First-principles data

[r²SCAN] monoclinic MoZrTi₂C₄ (space group No. 12): enthalpy of formation = -0.78 eV/atom
[GGA-PBEsol] cubic Ni₆PtCo (space group No. 225): enthalpy of formation = -0.01 eV/atom
[r²SCAN] tetragonal Al₂LuLaO₆ (space group No. 121): enthalpy of formation = -3.56 eV/atom
[r²SCAN] orthorhombic MgSiV₂O₈ (space group No. 38) (remark: doubtful: it includes the strain energy of another functional's geometry): enthalpy of formation = -2.43 eV/atom
[GGA-PBE] rhombohedral AlB₄As₅ (space group No. 160): enthalpy of formation = 0.03 eV/atom
[GGA-PBEsol] Ge2ZrTiO6 (space group P4mm): enthalpy of formation = -2.28 eV/atom
[r²SCAN] tetragonal Hf₂BaSrO₆ (space group No. 123) (remark: doubtful: it includes the strain energy of another functional's geometry): enthalpy of formation = -3.72 eV/atom
[r²SCAN] orthorhombic NiCoPtFe (space group No. 47) (remark: doubtful: it includes the strain energy of another functional's geometry): enthalpy of formation = -0.23 eV/atom
[GGA-PBEsol] hexagonal Laves phase Mg₂Ca: enthalpy of formation = -0.12 eV/atom [expt.: formation enthalpy -40.2 kJ/mol (Laves phase, 298 K, Sn solution calorimetry)]
[WC] Fe6AgSn4 (space group R-3m) (remark: doubtful: it includes the strain energy of another functional's geometry): enthalpy of formation = 0.11 eV/atom
[AM05] cubic TiCaO₃ (space group No. 221): enthalpy of formation = -3.30 eV/atom [expt.: TiCaO3 (Pnma): formation enthalpy -1661 kJ/mol (298 K, Kubaschewski's thermochemical tables)]
[GGA-PBEsol] cubic AlNiFeAg (space group No. 216) (remark: doubtful: it includes the strain energy of another functional's geometry): enthalpy of formation = 0.01 eV/atom
[GGA-PBE] orthorhombic ScBP₂ (space group No. 38) (remark: doubtful: it includes the strain energy of another functional's geometry): enthalpy of formation = -0.44 eV/atom
[r²SCAN] orthorhombic ordered Hf₀.₅Zr₀.₅O₂ (space group No. 18): enthalpy of formation = -3.83 eV/atom
[r²SCAN] monoclinic SrC₂N₂S₂ (space group No. 15): enthalpy of formation = -0.63 eV/atom
[GGA-PBE] tetragonal Re₃P (space group No. 121) (remark: doubtful: it includes the strain energy of another functional's geometry): enthalpy of formation = -0.05 eV/atom
[PET-OMAD-S (machine-learned potential)] hexagonal ordered Hf₀.₅Zr₀.₅N (space group No. 187), P-6m2 order with 25% unlike pairs: enthalpy of formation = -1.92 eV/atom
[PBE+D3(BJ)] rhombohedral WSSe (space group No. 160): enthalpy of formation = -0.76 eV/atom
[r2SCAN+D3(BJ)] WReSe2Te2 (space group P3m1): enthalpy of formation = -0.13 eV/atom
[r²SCAN] tetragonal NiNaKF₄ (space group No. 107) (remark: doubtful: it includes the strain energy of another functional's geometry): enthalpy of formation = -2.66 eV/atom
[rSCAN] orthorhombic NbTiSi₂ (space group No. 25) (remark: doubtful: it includes the strain energy of another functional's geometry): enthalpy of formation = -0.45 eV/atom
[GGA-PBE] CoAgSn8 (space group C222) (remark: doubtful: it includes the strain energy of another functional's geometry): enthalpy of formation = 0.01 eV/atom
[rev-vdW-DF2] 1T-WS₂ (space group No. 164): enthalpy of formation = -0.68 eV/atom [expt.: WS2 (C7, P63/mmc): formation enthalpy -259.4 kJ/mol (298.15 K)]
[rSCAN] trigonal FeLaO₃ (space group No. 156) (remark: doubtful: it includes the strain energy of another functional's geometry): enthalpy of formation = -2.42 eV/atom [expt.: FeLaO3 (Pnma): formation enthalpy -1351 kJ/mol (compiled experimental thermochemistry)]